rock-salt strontium telluride (Fm3̄m, no. 225)
functional: rSCAN
computed width of the largest electronic gap close to E_F: 2.113 eV
computed E_gap (HOMO-LUMO): 2.113 eV
experimental value: smallest direct gap = 3.6 eV (optical spectroscopy)